Task: estimate the PBE0@PBE result for Cd2Zn2S3Se (P3m1).
Answer: computed smallest direct gap 2.948 eV

Q: What does PBEsol give for Fe6Ga2C (P4/mmm) (-3.6% biaxial strain in (100), no Poisson relaxation)?
A: The net moment is 1.01 μB per atom.

Measurements on BaPSe3 (P21/c) find a = 7.046 Å (single crystal, single-crystal X-ray diffraction, on the paper's own axes).
Q: What does PBEsol give for BaPSe3 (P21/c)?
A: The density is 4.840 g/cm³, the mean distance to the nearest neighbour is 2.417 Å, the lattice constant a is 6.963 Å, the lattice constant b is 7.822 Å, the lattice constant c is 12.28 Å and the β of the conventional cell is 123.7 °.

Task: estimate the PBE result for Zr2CN (P4/mmm) (-3% uniaxial strain along [001]).
Answer: volume 12.3 Å³ per atom

Q: What does PBE give for InGaTeSe (P2/m)?
A: The volume is 26.5 Å³ per atom.

Task: estimate the PBE result for CuSnP2 (I-42d).
Answer: volume 21.7 Å³ per atom

Q: What does PET-OMAD-S (machine-learned potential) give for a sheet of PbO (on the lattice of SnO)?
A: The highest zone-centre vibration of the computed cell is 479.6 cm⁻¹.

In the lab, unstrained AuMn (distorted CsCl type, P4/mmm) shows an ordered moment of 3.5 μB (for Mn).
Task: estimate the WC result for AuMn (Pm-3m) (at the lattice parameters of NiMn).
Answer: density of states within about 0.2 eV of the Fermi level 0.929 states/eV per atom, mean Fermi velocity 3.924 10⁵ m/s, spin polarisation near the Fermi level -57.06 % and largest spin moment on one atom 3.025 μB

Q: What does LDA give for V3CN2 (R32)?
A: The energy of formation is -1.14 eV per atom.

Q: What does PET-MAD-S 1.6 (machine-learned potential) give for Cu5Ge2 (R-3m)?
A: The volume is 13.4 Å³ per atom.

Q: What does GFN1-xTB (tight binding) give for ordered Ge0.75Si0.25 (P6_3mc) (biaxial ε_∥ = -1.6%, (0001) plane) (remark: without LO-TO splitting)?
A: The top optical phonon is 342 cm⁻¹.

Task: estimate the rev-vdW-DF2 result for K2Sn2PSb (P3m1).
Answer: mean electron mass 0.52 electron masses

Task: estimate the PBEsol result for SnGeSeTe (P4mm) (-1.5% uniaxial strain parallel to [100]).
Answer: volume 26.8 Å³ per atom

As measured, unstrained SiO2 (P3221) has a volume of 12.55 Å³/atom (diffraction).
Task: estimate the non-SCC DFTB (tight binding) result for quartz (SiO2) (P3_121) (biaxial ε_∥ = -1%, (0001) plane).
Answer: volume 12.1 Å³ per atom

Task: estimate the LDA result for VSnS4 (P-3m1).
Answer: net moment 0.16 μB per atom

In the lab, InSb (zincblende, F-43m) shows a bulk modulus of 47 GPa.
Task: estimate the LDA result for InSb-IV (Cmcm).
Answer: bulk modulus 35 GPa

Q: What does PBE give for a free-standing 2D crystal of SnMgO2?
A: The ionization potential is 5.01 eV.

Task: estimate the SevenNet-l3i5 (machine-learned potential) result for YZn5 (P6/mmm).
Answer: energy of formation -0.30 eV per atom

Q: What does PET-OMAD-S (machine-learned potential) give for NaAlTe2 (I4/mcm)?
A: The volume is 28.0 Å³ per atom.

Q: What does LDA (VWN) give for K2CdF2I2 (P4/mmm)?
A: The computed band gap is 2.30 eV.

Task: estimate the PBEsol result for TlGaPAs (P3m1).
Answer: density 6.357 g/cm³, mean distance to the nearest neighbour 2.489 Å, lattice constant a 4.095 Å, lattice constant c 6.835 Å and mean distance from the Tl site to its 4 nearest neighbours 2.607 Å

Task: estimate the LDA (VWN) result for CoGe2 (Cmce).
Answer: density of states within about 0.4 eV of the Fermi level 0.418 states/eV per atom

Measurements on unstrained TiO2 (rutile, P42/mnm) find a band gap of 3.0 eV (bulk).
Q: What does GW (G0W0@PBE) give for rutile TiO2 (P4_2/mnm) (-2% uniaxial strain parallel to [001])?
A: The computed band gap is 3.27 eV.

Experimentally, MgF2 (P42/mnm) has a volume of 10.87 Å³/atom (diffraction).
Task: estimate the r2SCAN result for PdF2-type MgF2.
Answer: volume 10.1 Å³ per atom

Q: What does r²SCAN+rVV10 give for MnZrO3 (R-3)?
A: The largest spin moment on one atom is 4.517 μB.

Q: What does HSE06@PBE give for a free-standing 2D crystal of PbCl2?
A: The computed smallest direct gap is 4.678 eV.

Task: estimate the LAK result for GeBr4 (P-43m).
Answer: computed smallest direct gap 2.986 eV

Task: estimate the r2SCAN result for TaNSe (C2/m).
Answer: mean distance from the Se site to its 2 nearest neighbours 2.629 Å

Task: estimate the PBE result for Mn2NiAuSb2 (R3m) (biaxial ε_∥ = +1%, (0001) plane).
Answer: lattice constant a 4.397 Å, lattice constant c 21.46 Å, density 8.443 g/cm³, mean distance to the nearest neighbour 2.600 Å, shortest distance from Au to its first shell of neighbours 2.731 Å and longest distance from Au to its first shell of neighbours 2.831 Å

Q: What does PBEsol give for La4LiGaO8 (C2/m)?
A: The mean distance from the Li site to its 4 nearest neighbours is 1.930 Å.

Experimentally, unstrained Na2S (C1, Fm-3m) has a density of 1.856 g/cm³.
Q: What does PBE give for antifluorite Na2S (biaxial ε_∥ = +1%, (001) plane)?
A: The density is 1.811 g/cm³, the mean distance to the nearest neighbour is 2.854 Å, the shortest distance from Na to its first shell of neighbours is 2.854 Å, the longest distance from Na to its first shell of neighbours is 2.854 Å and the strain normal to the (001) plane is -0.571 %.

Task: estimate the PBE result for Zr2Mo3Co (P6_3/mmc).
Answer: lattice constant a 5.210 Å and lattice constant c 8.784 Å